Computed values

compound	space group	case	functional	formation energy [eV per atom]	measured
Cu2 Si1 Te4 Zn1	Pmn2₁	spin polarisation off	r2SCAN	-0.23	-
Fe1 K2 Sb1 Se4	P1̄	-	r2SCAN+rVV10	-0.84	-
CNI	R3m	-	rev-vdW-DF2	0.57	formation enthalpy = 166.2 kJ/mol, or 0.5742 eV/atom (298 K)
Be7 Cu2 Te8	P4̄m2	-	r2SCAN	-0.34	-
Ni3Ti-type HfPd₃	-	-	PBE	-0.86	formation enthalpy = -354 kJ/mol
Hg2 Na1 O4 Y1	R3̄m	-	r2SCAN	-1.55	-
Mn3 Rh1	I4/mmm	-	r2SCAN	-0.32	-
Fe2 Ni2 Y1	I4/mmm	-	PBE	-0.10	-
In3 Lu3 Pd1 Zn2	P6̄2m	-	r2SCAN	-0.61	-
germanium phosphide	Fm3̄m	-	r2SCAN+rVV10	0.12	GeP (C2/m): formation enthalpy = -25.12 kJ/mol (298 K, dissociation pressure)
Cs2Hf4O9	R-3m	-	PBE	-2.96	-
As3 B1 Ba3	P6₃/m	-	r2SCAN+rVV10	-0.93	-
cesium chromium tribromide	C2/c	-	r2SCAN+rVV10	-1.47	-
orthorhombic HfV₂	Imma	-	PBE	0.04	-
TbAgZn	Pnma	-	PBE	-0.35	-
magnesium metavanadate	C2/m	-	PBE	-2.47	-
rubidium calcium chloride	Pnma	-	r2SCAN	-2.58	-
Dy1 In3 Rh4	Im3̄m	-	r2SCAN	-0.69	-
Ta4PtSi	P4/mcc	-	PBE	-0.47	-
Au1 Mn1 Sb1	F4̄3m	-	PBE	0.06	-
Bi1 Ir1 Mg1 Na1 O6	R3	-	r2SCAN	-1.52	-
ordered Sn₀.₅Ge₀.₅Te	R3m	-	rev-vdW-DF2	-0.20	-
Fe1 O6 Pd1 Ra2	C2/m	-	r2SCAN+U	-1.88	-
Ti4NbAl3	I4/mmm	no spin	r2SCAN	-0.37	-
B1 Co1 Mo1	Pnma	-	r2SCAN	-0.38	-
Co1 F3 Li1 O3 S1	P1̄	-	r2SCAN+U	-2.10	-
K4Cu4AlF15	P4/m	-	r2SCAN	-2.61	-
Fe1 La1 Sb2	P4/nmm	-	PBE	-0.58	-
Co2 F10 Mn3	C2/m	-	r2SCAN+U	-2.69	-
Li2CrH4	I4/mmm	-	r2SCAN	-0.12	-
Cl1 Fe1 O3 Sr2	P4/nmm	-	r2SCAN+U+rVV10	-2.67	-
indium oxybromide	Pmmn	-	r2SCAN+rVV10	-1.51	-